Ni4AuSn5 in P4/mmm, no. 123 | BEEF-vdW (remark: doubtful: it includes the strain energy of another functional's geometry) | ΔE_f 0.0 eV/atom
Ba2CoAgN2 in Pmmm | MACE-MPA-0 (machine-learned potential) | ΔE_f -0.3 eV/atom
Zr2Ga3 in Cmcm | PBEsol | ΔE_f -0.6 eV/atom
In7AlSb8 in Pmm2, no. 25 | PET-OMAD-S (machine-learned potential) | ΔE_f 0.0 eV/atom
BaBi in P63/mmc, no. 194 | RPA@r2SCAN | ΔE_f -1.0 eV/atom
MgZr2Pt4Zn in R3m, no. 160, R3m order with 25% unlike pairs | r2SCAN-L (remark: doubtful: it includes the strain energy of another functional's geometry) | ΔE_f -0.8 eV/atom
IrGe in F-43m, no. 216 | PBEsol | ΔE_f 0.3 eV/atom [lab value: IrGe (Pnma): formation enthalpy -66.2 kJ/mol (by direct synthesis calorimetry)]
Ag2Al2S2TeSe in P1, no. 1, P1 order with 58% unlike pairs | PET-OMat-S (machine-learned potential) | ΔE_f -0.5 eV/atom
Gd4BiSbC4 in P4/mmm, no. 123 | PBEsol | ΔE_f 0.3 eV/atom
Sr2ZrPbO6 in Pmna, no. 53 | r²SCAN | ΔE_f -2.8 eV/atom
HfPdPtAl in F-43m, no. 216 | SCAN | ΔE_f -1.1 eV/atom
Ru6Al5Si in Cmmm | mBEEF (remark: doubtful: it includes the strain energy of another functional's geometry) | ΔE_f -0.8 eV/atom
Mg7CdO8 in R-3m, no. 166 | r²SCAN | ΔE_f -2.8 eV/atom
C14H4Br6N4 in P-1, no. 2 | LDA (remark: doubtful: it includes the strain energy of another functional's geometry) | ΔE_f 0.0 eV/atom
Ti3MnFe2 in P4/mmm | PET-OMat-S (machine-learned potential) | ΔE_f -0.4 eV/atom
MgCd5S2Te4 in P3m1, no. 156 | r²SCAN | ΔE_f -0.7 eV/atom
LaCuZnGe2 in I-4m2, no. 119 | vdW-DF-C09 | ΔE_f -0.5 eV/atom
PdNiInSn in P4mm, no. 99 | HSE06 (remark: doubtful: it includes the strain energy of another functional's geometry) | ΔE_f -0.3 eV/atom
Pt2Cu7 in P-31m | HSE06 | ΔE_f -0.1 eV/atom
Gd3S2F4 in I4/mmm, no. 139 | HSE06 (remark: doubtful: it includes the strain energy of another functional's geometry) | ΔE_f -3.3 eV/atom
Cd2SnGeBi4 in Ama2, no. 40 | r²SCAN | ΔE_f 0.1 eV/atom
orthorhombic Ti3Sn | PET-MAD-S 1.6 (machine-learned potential) | ΔE_f -0.3 eV/atom
Lu2SbO2 in I4/mmm, no. 139 | r²SCAN | ΔE_f -2.9 eV/atom
Ta6Ni7 in R-3m | HSE06 | ΔE_f -0.2 eV/atom